Calculated properties

When delafossite CuInO2 (R-3m) is calculated with WC (remark: doubtful: the gap is so narrow that the bands may be inverted), the direction-averaged hole mass m_h (harmonic mean) is 2.586 m0.

We ran DFT-PBEsol on cubic perovskite SrNbO3 (Pm-3m) and found that its V/N is 13.0 Å³/atom. In the lab, SrNbO3 (Pnma) shows a volume of 13.07 Å³/atom (diffraction).

We ran MACE-MPA-0 (machine-learned potential) on Fe₃Co (Pm3̄m) and found that its enthalpy of formation is 0.09 eV atom⁻¹.

When GeTeO4 (Cmmm) is calculated with DFT-PBE, the V/N is 12.2 Å³/atom.